Q: What does rev-vdW-DF2 give for Ge2SSe (P21/m) (+1.2% biaxial strain parallel to (001))?
A: The V/N is 22.7 A^3/atom.

In the lab, Ti (P63/mmc) shows a volume of 17.66 Å³/atom (diffraction).
Task: estimate the GFN1-xTB (tight binding) result for fcc titanium.
Answer: V/N 18.3 A^3/atom

Task: estimate the GFN1-xTB (tight binding) result for GaAlP2 (R3m).
Answer: V/N 23.0 A^3/atom

Q: What does RPBE give for a sheet of Ge2PbC3 (remark: doubtful)?
A: The WF is 3.93 eV.